DFT results

compound & space group & experimental value & theory & result \\
\hline
ordered Na2AuAs0.5P0.5 & Amm2 & - & r2SCAN meta-GGA & Vzz(As) -8.62 ×10²¹ V/m²; asymmetry parameter η of the As EFG tensor 0.13; magnitude of e²qQ/h at the As site 64.8 MHz; frequency of the uppermost As NQR line 32.5 MHz; Vzz(P) -3.36 ×10²¹ V/m²; asymmetry parameter η of the P EFG tensor 0.40 \\
SrCaAuSi3 & Fmmm & - & r2SCAN meta-GGA & unscreened Drude plasma energy 1.89 eV; minimum principal-axis bare plasma energy ħω_p,min 1.52 eV; lowest volume plasmon energy Ep 13.45 eV; opaque-surface solar absorptance α_sol 58 %; visible transmittance T_vis at a film thickness of 10 nm 24 %; hyperbolic bandwidth 0.00 eV \\
TiCoBi2O6 & R3 & - & HSE06 hybrid DFT & calculated Eg 3.47 eV \\
TaBiO4 & C2/c & TaBiO4 (P-1): band gap 2.77 eV (powder, UV-visible diffuse reflectance) & r2SCAN meta-GGA & calculated Eg 2.84 eV \\
La2PdGa3Ge4 & P-4m2 & - & r2SCAN meta-GGA & L* 82; CIE 1976 a* coordinate 0.00; CIELAB yellow-blue coordinate b* 1; chroma in the CIE L*a*b* colour space 1 \\
Zr2Cr3Ir & Cmcm & - & r2SCAN meta-GGA & Zr atomic magnetic moment μ(Zr) -0.21 μB \\
AlYGeO5 & C2/c & - & r2SCAN meta-GGA & average partial charge on yttrium by Bader partitioning 2.29 e; average partial charge on aluminum by Bader partitioning 2.60 e; average partial charge on germanium by Bader partitioning 2.44 e; average partial charge on oxygen by Bader partitioning -1.47 e \\
La3CS2 & Fddd & - & r2SCAN meta-GGA & occupied S 3p band center relative to the Fermi level -4.21 eV \\
MgCa2Sr2 & I4/mmm & - & r2SCAN meta-GGA & hyperbolic bandwidth 0.00 eV; average interband ε₂ between 800 and 2500 nm 24 \\
Ba(BF4)F & Amm2 & - & r2SCAN meta-GGA & electron density-of-states effective mass 0.57 m_0; conduction band effective density of states Nc at room temperature 1.1e+19 cm^-3; ΔE to next CB 1.13 eV; effective mass of a hole (m*h) 9.0 m_0; mdh* 22 m_0; VB effective density of states at room temperature 2.6e+21 cm^-3 \\
SnInHf4 & Cmmm & - & r2SCAN meta-GGA & Hf 5d PDOS per atom integrated over occupied states 3.0; occupied Hf 5d band center relative to the Fermi level -1.83 eV; In 5s PDOS per atom integrated over occupied states 1.1; occupied In 5s band center relative to the Fermi level -6.31 eV; In 5p PDOS per atom integrated over occupied states 2.3; occupied In 5p band center relative to the Fermi level -3.38 eV \\
C11H11FN2O & P2_1 & - & r2SCAN+rVV10 & b-axis hole effective mass 4.6 m_0; hole effective mass at 2 degrees from the crystallographic a direction 7.0 m_0 \\